{"formula": "Ti5WAu2", "sg": "P-4m2", "xc": "r2SCAN+D3(BJ)-ATM", "V/N [Å3/atom]": 16.1}
{"formula": "AgCuZn₂", "sg": "No. 25", "xc": "DFT (PBEsol)", "V/N [Å3/atom]": 13.8}
{"formula": "Sc₄SnO₂Se", "sg": "No. 187", "xc": "HSE06 hybrid DFT", "V/N [Å3/atom]": 15.9}
{"formula": "In₃Al₂Sb₂As₃", "sg": "No. 160", "case": "-2% uniaxial strain along [1-100]", "xc": "r2SCAN0+SOC", "V/N [Å3/atom]": 27.9}
{"formula": "germanium monoxide (GeO)", "sg": "No. 44", "case": "at 1 GPa", "xc": "rVV10", "V/N [Å3/atom]": 18.3}
{"formula": "AgAlSe2", "sg": "P3m1", "experiment": "AgAlSe2 (I-42d): volume 23.83 Å³/atom (diffraction)", "xc": "MACE-MPA-0 (machine-learned potential)", "V/N [Å3/atom]": 22.0}
{"formula": "InPbO₃", "sg": "No. 162", "xc": "DFT (PBEsol)", "V/N [Å3/atom]": 18.5}
{"formula": "Zr4GaN3", "sg": "Pm-3m", "xc": "HSE06 hybrid DFT", "V/N [Å3/atom]": 13.9}
{"formula": "Hg₂InAlI₄", "sg": "No. 1", "case": "+2.25% biaxial strain in the (001) plane", "xc": "DFT-LDA", "V/N [Å3/atom]": 35.7}
{"formula": "SrAu₂Ga", "sg": "No. 166", "xc": "DFT-LDA", "V/N [Å3/atom]": 22.5}
{"formula": "Sc6Se3TeO2", "sg": "C2/m", "xc": "SevenNet-l3i5 (machine-learned potential)", "V/N [Å3/atom]": 18.0}
{"formula": "manganese telluride (MnTe)", "sg": "No. 36", "experiment": "MnTe (P63/mmc): volume 26.62 Å³/atom (diffraction)", "xc": "DFT (PBEsol)", "V/N [Å3/atom]": 29.0}
{"formula": "Nb₂MoZn", "sg": "No. 123", "case": "-1.5% uniaxial strain along [110]", "xc": "r2SCAN meta-GGA", "V/N [Å3/atom]": 16.3}
{"formula": "LaMgNi2Ga2", "sg": "P-3m1", "xc": "BLYP", "V/N [Å3/atom]": 19.2}
{"formula": "BaPd₂Au", "sg": "No. 166", "xc": "DFT (PBEsol)", "V/N [Å3/atom]": 23.9}
{"formula": "Cu3Au-type Pt₃Sn", "case": "+0.5% biaxial strain in the (111) plane", "experiment": "unstrained Pt3Sn (Pm-3m): volume 16.00 Å³/atom (diffraction)", "xc": "HSE06 hybrid DFT", "V/N [Å3/atom]": 16.3}
{"formula": "Sr₂CuO₄", "sg": "No. 139", "xc": "DFT (PBEsol)", "V/N [Å3/atom]": 12.8}
{"formula": "LaSb₂O₄Cl", "sg": "No. 123", "xc": "DFT (PBEsol)", "V/N [Å3/atom]": 16.2}
{"formula": "FeRhCoSi", "sg": "No. 216", "case": "-1% uniaxial strain along [001]", "xc": "HSE06 hybrid DFT", "V/N [Å3/atom]": 12.3}
{"formula": "BaIrNiCu", "sg": "No. 160", "case": "+1.6% biaxial strain in the (0001) plane", "xc": "DFT (PBEsol)", "V/N [Å3/atom]": 21.0}
{"formula": "Ca₂PdZn₂", "sg": "No. 71", "xc": "PET-OMat-S (machine-learned potential)", "V/N [Å3/atom]": 22.5}
{"formula": "Cs₂CaCdP₂", "sg": "No. 115", "xc": "N12", "V/N [Å3/atom]": 30.8}
{"formula": "HfTaIn₄", "sg": "No. 123", "case": "+1% biaxial strain in the (001) plane", "xc": "r2SCAN-L", "V/N [Å3/atom]": 22.9}
{"formula": "LiIrSe₂", "sg": "No. 166", "xc": "MACE-MPA-0 (machine-learned potential)", "V/N [Å3/atom]": 18.6}